r²SCAN gives AgTaS3 (Cmcm) a V/N of 18.6 Å³ per atom. Experiment gives AgTaS3 (Cmcm) a volume of 18.39 Å³/atom (diffraction).

r2SCAN+rVV10 gives MnGa2Te3S (P1) (at 600 K) a median free path ℓ of the phonons that carry heat of 43 nm, a median group velocity of heat-carrying phonons of 1.9 km s⁻¹ and a median phonon scattering time for heat-carrying modes of 20 ps.

HSE06 + SOC predicts that electrons as charge carriers in SbO2F (Cc, #9) has a thermoelectric power at 600 K and a carrier density of 1e+18 cm⁻³ of -485 μV K⁻¹, a thermoelectric power at 600 K and a carrier density of 1e+19 cm⁻³ of -290 μV K⁻¹ and a thermoelectric power at 600 K and a carrier density of 1e+20 cm⁻³ of -119 μV K⁻¹.

r²SCAN predicts that CdCN2 (R-3m) has a max. polar LO freq. of 2218 cm⁻¹.

r²SCAN gives Mg3BeAl8O16 (P6_3mc, #186) (T = 300 K) an a-axis lattice thermal conductivity of a single 100 nm grain of 13 W m⁻¹ K⁻¹, an intragranular κ_lat along the b axis (grain size 100 nm) of 13 W m⁻¹ K⁻¹ and a grain-interior phonon thermal conductivity parallel to c at 100 nm grain size of 9.8 W m⁻¹ K⁻¹.

r²SCAN predicts that Sr3Mo2N6 (Imm2) (at 300 K) has a lattice component of thermal conductivity (κl) of 6.2 W m⁻¹ K⁻¹, an isotope-pure lattice thermal conductivity (LTC) of 6.2 W m⁻¹ K⁻¹, a polycrystalline lattice thermal conductivity (100 nm grain size) of 4.3 W m⁻¹ K⁻¹, a lattice thermal diffusivity (D_lat) of 3.1 mm²/s, a volumetric specific heat at constant volume of 2.02 MJ/(m³ K) and a heat-capacity-weighted anharmonic linewidth-to-frequency ratio in percent of 2.0.

r²SCAN gives ScIrO4 (P2_1/c, #14) a one-dimensional r.m.s. amplitude of vibration of scandium atoms at 0 K of 0.042 Å, a one-dimensional r.m.s. amplitude of vibration of iridium atoms at 0 K of 0.025 Å and a one-dimensional r.m.s. amplitude of vibration of oxygen atoms at 0 K of 0.053 Å.

HSE06 + SOC gives holes in ZrOSe (P213) a maximum power factor divided by relaxation time at room temperature of 6.3 ×10¹⁰ W/(m K² s), a maximum power factor divided by relaxation time at 600 K of 16 ×10¹⁰ W/(m K² s) and a maximum power factor divided by relaxation time at 900 K of 29 ×10¹⁰ W/(m K² s).

r2SCAN+U gives CoPtO2 (R-3m) an average phonon frequency of 430 cm⁻¹, a Debye temperature ΘD based on the mean phonon frequency ⟨ω⟩ of 824 K, a largest gap in the phonon spectrum of 72 cm⁻¹, an energy of zero-point lattice vibrations of 79.9 meV/atom and a specific heat cv at 298 K of 0.240 kJ/(kg K).

HSE06 + SOC gives holes in LiCl·H2O (Cmcm) a thermoelectric power at room temperature and a carrier density of 1e+18 cm⁻³ of 743 μV K⁻¹, a thermoelectric power at room temperature and a carrier density of 1e+19 cm⁻³ of 545 μV K⁻¹, a thermoelectric power at room temperature and a carrier density of 1e+20 cm⁻³ of 348 μV K⁻¹ and a thermoelectric power at room temperature and a carrier density of 1e+21 cm⁻³ of 166 μV K⁻¹.

r2SCAN+U+rVV10 and HSE06 predicts that Cs3MnCl5 (I4/mcm, #140) has a high-frequency dielectric constant ε∞ of 2.58, an ε0 − ε∞ of 3.38, a real part of the refractive index of 1.61, an optical anisotropy Δn of 0.002, a reflectance in the transparent region below the gap of 0.054 and an electronic polarisability of 25.1 Å³ per formula unit.

HSE gives electrons as charge carriers in β′-diarsenic tritelluride a (S²σ/τ)_max at room temperature subject to abs(S) ≥ 100 μV/K of 19 ×10¹⁰ W/(m K² s).

r2SCAN + SOC gives holes in the valence band of SrCu2O4 (I4_1/a, #88) (remark: The undoped crystal's own electrons and holes change the coefficient by 10 μV/K or more up to 10¹⁸ per cm³ at 600 K and up to 10¹⁹ at 900 K, and the second set's often at heavier doping and lower temperature too. Those values, of which some even have their sign reversed, hang on the gap, and on giving electrons and holes the same relaxation time. r2SCAN usually makes a gap too narrow. HSE06 gives these bands a gap of 2.30 eV; The holes are so heavy that they may hop rather than move in bands, which the calculation assumes) a thermoelectric power at 600 K and a carrier density of 1e+18 cm⁻³ of 826 μV K⁻¹, a thermoelectric power at 600 K and a carrier density of 1e+19 cm⁻³ of 687 μV K⁻¹, a thermoelectric power at 600 K and a carrier density of 1e+20 cm⁻³ of 489 μV K⁻¹ and a thermoelectric power at 600 K and a carrier density of 1e+21 cm⁻³ of 290 μV K⁻¹.

r²SCAN predicts that Ca2SnS3 (P-3m1) has a static εr of 41.4.

r2SCAN+rVV10 gives Cs5Nb2S4Cl9 (Immm, #71) (T = 300 K) a frequency below which phonons contribute 50% of κL of 24 cm⁻¹ and a frequency below which phonons contribute 90% of κL of 56 cm⁻¹.

HSE06 + SOC predicts that electrons in CaMgS2 (R-3m) has a thermoelectric power at 600 K and a carrier density of 1e+18 cm⁻³ of -591 μV K⁻¹, a thermoelectric power at 600 K and a carrier density of 1e+19 cm⁻³ of -393 μV K⁻¹, a thermoelectric power at 600 K and a carrier density of 1e+20 cm⁻³ of -204 μV K⁻¹ and a thermoelectric power at 600 K and a carrier density of 1e+21 cm⁻³ of -65 μV K⁻¹.